| Crystal | Symmetry | Theory | Result | measured |
|---|---|---|---|---|
| TiFe intermetallic | Pm-3m | vdW-DF-cx | longitudinal speed of sound 7.07 km/s; transverse speed of sound 3.86 km/s; Debye temperature 548 K | Debye temperature 529 K (CsCl type, Mossbauer lattice temperature from 78-295 K slope, bare Fe atom mass assumed, 57Fe Mossbauer recoil-free fraction) |
| YAuGe | P63mc | r²SCAN+D4 | longitudinal speed of sound 4.24 km/s; transverse speed of sound 2.32 km/s; Debye temperature 279 K | Debye temperature 289 K (calorimetric, T^3 term of the low-temperature specific heat) |
| NbFeSb | F-43m | optB86b-vdW | longitudinal speed of sound 5.74 km/s; transverse speed of sound 3.09 km/s; Debye temperature 395 K | Debye temperature 375 K (polycrystal, calorimetric, C/T vs T² fit below 11 K) |
| vulcanite cupric telluride | - | AM05 | longitudinal speed of sound 1.86 km/s; transverse speed of sound 1.12 km/s; Debye temperature 91.9 K | - |
| KI | Fm-3m | LAK | longitudinal speed of sound 2.80 km/s; transverse speed of sound 1.53 km/s; Debye temperature 136 K | longitudinal speed of sound 2.496 km/s (NaCl structure, polycrystal, derived from elastic constants and density, VRH average), transverse speed of sound 1.382 km/s (rock salt, single crystal, 295 K, Hill average of single-crystal constants, ultrasonic pulse), Debye temperature 132 K (rocksalt, calorimetric, low-temperature limit) |
| rock-salt ZrC | Fm-3m | optB86b-vdW | longitudinal speed of sound 8.27 km/s; transverse speed of sound 5.02 km/s; Debye temperature 703 K | longitudinal speed of sound 8.24 km/s (298 K), Debye temperature 690 K (NaCl type, from elastic constants) |
| Lu (lutecium) | P63/mmc | r²SCAN+rVV10 | longitudinal speed of sound 3.13 km/s; transverse speed of sound 1.92 km/s; Debye temperature 206 K | longitudinal speed of sound 2.765 km/s (293 K), transverse speed of sound 1.574 km/s (293 K), Debye temperature 184 K (from ultrasonic elastic constants) |
| AlB2-type manganese diboride | - | r²SCAN+D4 | longitudinal speed of sound 8.90 km/s; transverse speed of sound 5.62 km/s; Debye temperature 917 K | Debye temperature 630 K (calorimetric, low temperature, acoustic modes only convention, low-temperature heat capacity) |
| L12 Cu3Au | Pm-3m | LAK | longitudinal speed of sound 4.06 km/s; transverse speed of sound 1.92 km/s; Debye temperature 264 K | Debye temperature 284 K |
| PdGa intermetallic | P213 | BEEF-vdW | longitudinal speed of sound 4.30 km/s; transverse speed of sound 2.20 km/s; Debye temperature 293 K | - |
| Ti3SiC2 (titanium carbosilicide) | P63/mmc | vdW-DF3-opt2 | longitudinal speed of sound 9.18 km/s; transverse speed of sound 5.63 km/s; Debye temperature 810 K | longitudinal speed of sound 9.19 km/s (at room temperature, by resonant ultrasound spectroscopy, on a polycrystal), transverse speed of sound 5.61 km/s (polycrystal), Debye temperature 813 K (polycrystal, from elastic constants, resonant ultrasound spectroscopy) |
| rutile-type nickelous fluoride | - | vdW-DF-cx | longitudinal speed of sound 5.91 km/s; transverse speed of sound 2.78 km/s; Debye temperature 406 K | longitudinal speed of sound 6.147 km/s (rutile, 300 K, isotropic Hill average from single-crystal elastic constants, ultrasonic pulse), transverse speed of sound 3.088 km/s (rutile, 300 K, isotropic Hill average from single-crystal elastic constants, ultrasonic pulse), Debye temperature 461.9 K (rutile, 300 K, from elastic constants, from Hill average sound velocities at room temperature, ultrasonic pulse) |
| 3C-SiC | F-43m | r²SCAN | longitudinal speed of sound 12.4 km/s; transverse speed of sound 7.94 km/s; Debye temperature 1182 K | longitudinal speed of sound 11.2 km/s (cubic), Debye temperature 1200 K (3C, 300 K); SiC (P63mc): transverse speed of sound 7.64 km/s (ceramic, pressureless sintered Enhanced Hexoloy, residual porosity, density 3.156 g/cm3, ultrasonic) |
| paraelectric caesium dihydrogen phosphate | - | rev-vdW-DF2 | longitudinal speed of sound 3.47 km/s; transverse speed of sound 1.85 km/s; Debye temperature 242 K | - |
| theta-Fe4Al13 | C2/m | revPBE+D3 | longitudinal speed of sound 7.90 km/s; transverse speed of sound 4.65 km/s; Debye temperature 640 K | - |
| rock-salt RbCl | Fm-3m | RPBE | longitudinal speed of sound 2.84 km/s; transverse speed of sound 1.63 km/s; Debye temperature 155 K | longitudinal speed of sound 3.094 km/s (rock salt, 300 K, Hill average from single-crystal stiffnesses, ultrasonic pulse), transverse speed of sound 1.66 km/s (at 298 K), Debye temperature 165 K (calorimetric, limit T to 0 K) |
| RbC8 (rubidium graphite) | Fddd | RPBE | longitudinal speed of sound 8.38 km/s; transverse speed of sound 5.14 km/s; Debye temperature 261 K | Debye temperature 361.9 K (calorimetric, low-temperature calorimetry) |
| zinc-blende indium monoarsenide | F-43m | AM05 | longitudinal speed of sound 4.02 km/s; transverse speed of sound 2.22 km/s; Debye temperature 239 K | longitudinal speed of sound 4.2 km/s, transverse speed of sound 2.35 km/s, Debye temperature 249 K (bulk value) |
| hcp Hf | P63/mmc | r²SCAN | longitudinal speed of sound 3.84 km/s | longitudinal speed of sound 3.86 km/s (ultrasonic) |
| perovskite neodymium gallium oxide | - | LDA | longitudinal speed of sound 6.33 km/s; transverse speed of sound 3.35 km/s; Debye temperature 497 K | Debye temperature 514.2 K (77 K, from elastic constants, ultrasonic elastic constants) |
| alpha-elemental chromium | - | rVV10 | longitudinal speed of sound 7.27 km/s; transverse speed of sound 4.21 km/s; Debye temperature 606 K | longitudinal speed of sound 6.612 km/s (298 K, quasi-isotropic), transverse speed of sound 3999 m/s (bcc, polycrystal), Debye temperature 630 K (compiled low-temperature limit) |
| Ti2AlC MAX phase | P63/mmc | RPBE | longitudinal speed of sound 8.41 km/s; transverse speed of sound 5.29 km/s; Debye temperature 715 K | longitudinal speed of sound 8.59 km/s (polycrystal, resonant ultrasound spectroscopy), transverse speed of sound 5.423 km/s (polycrystal, resonant ultrasound spectroscopy), Debye temperature 732 K (211 MAX phase, from elastic constants) |
| potassium osmium oxide (KOs2O6) | Fd-3m | optB88-vdW | longitudinal speed of sound 6.03 km/s; transverse speed of sound 3.50 km/s; Debye temperature 473 K | Debye temperature 280 K (β-pyrochlore) |
| ThCr2Si2-type LaPd2As2 | - | RPBE | longitudinal speed of sound 4.12 km/s; transverse speed of sound 2.03 km/s; Debye temperature 247 K | Debye temperature 261 K (ThCr2Si2 type, collapsed tetragonal, calorimetric) |
| pyrite ferrous disulfide | Pa-3 | revPBE | longitudinal speed of sound 8.03 km/s; transverse speed of sound 5.12 km/s; Debye temperature 702 K | longitudinal speed of sound 8.1 km/s (pyrite, isotropic polycrystalline average), transverse speed of sound 5.18 km/s (pyrite, isotropic polycrystalline average), Debye temperature 615 K (pyrite, from elastic constants, S2 counted as one unit) |
| Nd2Zr2O7 | Fd-3m | r²SCAN | longitudinal speed of sound 6.90 km/s | - |
| chalcopyrite copper iron disulfide | - | BLYP | longitudinal speed of sound 4.99 km/s; transverse speed of sound 2.54 km/s; Debye temperature 315 K | longitudinal speed of sound 4.72 km/s (tetragonal chalcopyrite, ceramic, 300 K, ultrasonic 5 MHz transducer), transverse speed of sound 2.536 km/s (tetragonal chalcopyrite, ceramic, 300 K, ultrasonic 5 MHz transducer), Debye temperature 294 K (chalcopyrite) |
| Mo | Im-3m | revPBE+D3 | longitudinal speed of sound 6.66 km/s; transverse speed of sound 3.60 km/s; Debye temperature 483 K | longitudinal speed of sound 6250 m/s (298 K), transverse speed of sound 3350 m/s (bcc), Debye temperature 380 K (bcc, 298 K) |
| A15 V3Ir | - | LAK | longitudinal speed of sound 6.42 km/s; transverse speed of sound 3.62 km/s; Debye temperature 497 K | Debye temperature 445 K (calorimetric, specific heat) |
| LaTi2Al20 | Fd-3m | LDA | longitudinal speed of sound 7.36 km/s; transverse speed of sound 4.46 km/s; Debye temperature 574 K | - |
| Pt | Fm-3m | r²SCAN+D3 | longitudinal speed of sound 4.09 km/s; transverse speed of sound 1.61 km/s; Debye temperature 219 K | longitudinal speed of sound 3.96 km/s (polycrystal, 293 K), transverse speed of sound 1.67 km/s (polycrystal, 293 K), Debye temperature 240 K (low-temperature value) |
| fluorite-type lutetium dihydride | Fm-3m | optB88-vdW | longitudinal speed of sound 4.33 km/s; transverse speed of sound 2.55 km/s; Debye temperature 381 K | Debye temperature 361 K |